1. Sr2AlInBi4 [Pmma], m/n superlattice, m = 2, n = 2: r2SCAN volume 30.6 Å³ per atom
2. Ti2Ir2SiGe [P-6m2]: r2SCAN volume 14.6 Å³ per atom
3. ZnSnTe2 [R-3m], 2 + 2 superlattice: PBEsol volume 26.6 Å³ per atom
4. Sr2LiCuP2 [Pmm2], m/n superlattice, m = 1, n = 1: optB86b-vdW volume 21.4 Å³ per atom
5. TaNb2In [P2/c], m/n superlattice, m = 2, n = 2: HSE06 volume 19.5 Å³ per atom
6. LaRhIn2 [Cmcm]: PET-OMat-S (machine-learned potential) volume 23.7 Å³ per atom [experiment: volume = 22.85 Å³/atom (diffraction)]
7. rock salt zinc(II) selenide: PET-OMAD-S (machine-learned potential) volume 18.3 Å³ per atom [experiment: ZnSe (F-43m): volume = 22.76 Å³/atom (diffraction)]
8. SrY2Se2S2 [P2/m], m/n superlattice, m = 3, n = 3: r2SCAN volume 28.9 Å³ per atom
9. Hg2ZnCdS4 [Pm], m/n superlattice, m = 2, n = 2: PET-MAD-S 1.6 (machine-learned potential) volume 24.1 Å³ per atom
10. Pb3SnSe4 [C2/m]: r2SCAN volume 29.0 Å³ per atom
11. BeAlGaTe4 [P1], m/n superlattice, m = 2, n = 2: HSE06 volume 28.8 Å³ per atom
12. CsKRuI6 [F-43m], m/n superlattice, m = 1, n = 1: PBEsol volume 37.5 Å³ per atom
13. ordered Hf0.5Ti0.5Ag [P2_1/m], m/n superlattice, m = 4, n = 4: r2SCAN volume 18.1 Å³ per atom
14. rutile (titania): rigid-ion Morse (force field) volume 10.5 Å³ per atom [experiment: volume = 10.39 Å³/atom (diffraction)]
15. AgAu [P4/nmm], m/n superlattice, m = 4, n = 4: LDA volume 16.6 Å³ per atom
16. HoGa2 [Fd-3m]: PBEsol (remark: doubtful: the cells may be in different spin or electronic states, so their differences needn't come from the stated change) volume 18.7 Å³ per atom [experiment: HoGa2 (P6/mmm): volume = 20.51 Å³/atom (diffraction)]